graphite (C) (P6_3/mmc, no. 194)
functional: rVV10
volume per atom: 8.9 Å³/atom
measured: volume 8.82 Å³/atom (diffraction)

L12 AuAg3 (Pm-3m)
functional: GGA-PBEsol
volume per atom: 16.9 Å³/atom

ordered Hf0.5Ti0.5Ni3 (P-6m2, no. 187)
functional: MACE-MPA-0 (machine-learned potential)
volume per atom: 12.4 Å³/atom

IrCu (P6_3/mmc, no. 194)
functional: GGA-PBEsol
volume per atom: 13.0 Å³/atom

WTi3O8 (Cm, no. 8), -0.8% isotropic strain within the (001) plane
functional: GGA-PBEsol
volume per atom: 11.2 Å³/atom

LaRh2As2 (P4/nmm), -0.75% biaxial strain in the (001) plane
functional: PET-OMAD-S (machine-learned potential)
volume per atom: 18.1 Å³/atom

α-SnO (P4/nmm, no. 129), -1.5% isotropic strain within the (001) plane
functional: r2SCAN+rVV10
volume per atom: 16.6 Å³/atom
measured: unstrained SnO (P4/nmm): volume 17.46 Å³/atom (diffraction)

ordered InSe0.5S0.5 (P-6m2, no. 187), -0.5% axial strain in the [11-20] direction
functional: PBE+D3(BJ)
volume per atom: 27.8 Å³/atom

Ta2NbMoCo8 (P3m1), +1.6% uniaxial strain along [0001]
functional: GGA-PBE
volume per atom: 12.7 Å³/atom

Co2GeO4 (Fd-3m)
functional: GGA-PBEsol
volume per atom: 10.0 Å³/atom

TiMoCo4 (F-43m, no. 216)
functional: r²SCAN
volume per atom: 11.9 Å³/atom

CoCuSi4 (R-3m), +3% biaxial strain in the (0001) plane
functional: GGA-PBE
volume per atom: 14.5 Å³/atom